First-principles data

Crystal  Space group  Method  Remark  Highest phonon wavenumber at q = 0 (without LO–TO splitting) [cm^-1]  measured
monoclinic zirconium triselenide  P2_1/m  GFN1-xTB (tight binding)  without LO-TO splitting  246  highest zone-centre phonon = 302 cm⁻¹ (ZrSe3 type, Ag mode, Se-Se pair stretch, Raman)
BaTiMnAs2O  Pmmm  r2SCAN  without LO-TO splitting  455  -
MnCo2CuN  P4/mmm  optPBE-vdW  without LO-TO splitting  599  -
monoclinic barium dititanate  C2  HSE06  without LO-TO splitting  915  highest zone-centre phonon = 881.5 cm⁻¹ (confocal Raman)